First-principles data

Crystal & Space group & Method & Average volume per atom [A^3/atom] & observed \\
\hline
niobium molybdenum carbide NbMo₂C & I4/mmm & r2SCAN & 13.9 & - \\
Sc₂BeBC₂ & Imm2 & r2SCAN & 9.5 & - \\
cesium uranium selenide CsU₂Se₆ & Immm & r²SCAN+rVV10 & 29.2 & - \\
GeCl2 & P-3 & r²SCAN+rVV10 & 26.2 & - \\
YPd2Si2 & I4/mmm & r2SCAN & 17.0 & - \\
Li2SbBr4 & I4/mmm & PBE & 27.7 & - \\
Nb6AuCd & Pm-3 & r2SCAN & 18.1 & - \\
Cd₂O(SO₄) & C2/m & r²SCAN+D4 & 15.0 & - \\
RbAsTe2 & R-3m & r2SCAN & 34.0 & - \\
potassium barium antimonide KBaSb & F4̄3m & r²SCAN+rVV10 & 45.9 & - \\
La₂GeI₂ & R3̄m & r²SCAN+D4 & 38.1 & volume = 37.51 Å³/atom (diffraction) \\
Nb2B & Cmcm & B3LYP & 13.9 & - \\
ZnBr₂O₄ & I4̄2d & r2SCAN & 17.0 & - \\
intermetallic Ca₃Pd₄Ga₄ & I4̄3m & r2SCAN & 20.8 & - \\
praseodymium palladium silicide PrPd₂Si₂ & I4/mmm & r2SCAN & 17.9 & - \\
calcium platinum copper phosphide Ca₂PtCuP₂ & P6̄m2 & r²SCAN+rVV10 & 19.0 & - \\
yttrium iodide Y₅I₈ & C2/m & r²SCAN+rVV10 & 37.0 & - \\
YAB (YAl3(BO3)4) & R32 & r²SCAN+rVV10 & 8.9 & volume = 9.02 Å³/atom (diffraction) \\
Sr2Pb2TeBr6 & Imm2 & HSE06+D3 & 30.3 & - \\
AgZnAsO₄ & I4̄ & r2SCAN & 15.2 & - \\
intermetallic IrAl₃ & Pm3̄n & r2SCAN & 14.4 & - \\
cesium cadmium hydride Cs₂CdH₄ & I4̄m2 & r²SCAN+rVV10 & 24.4 & - \\
potassium lithium bromide KLiBr₂ & R3̄m & r²SCAN+rVV10 & 27.0 & - \\
Cs2KBiBr6 & P21/c & r²SCAN+rVV10 & 39.5 & - \\
ThTe₂Br₂ & P1̄ & rev-vdW-DF2 & 36.1 & - \\
ZnI₂·H₂O & P2₁ & r2SCAN & 25.6 & - \\
SmRh & Pm-3m & r2SCAN & 21.1 & volume = 20.78 Å³/atom (diffraction) \\
ZnH₄C₄O₄ (zinc succinate) & C2 & r2SCAN & 10.5 & volume = 10.35 Å³/atom (293 K, diffraction) \\
BaCuScSeS₂ & Cmcm & r2SCAN & 22.6 & - \\
SrAlSiH & P3m1 & HSE06 & 19.0 & - \\
NaAgF4 & I4/mcm & r2SCAN & 13.2 & volume = 13.50 Å³/atom (diffraction) \\
YNbO4 & I41/amd & r2SCAN & 14.6 & YNbO4 (C2/c): volume = 12.22 Å³/atom (diffraction) \\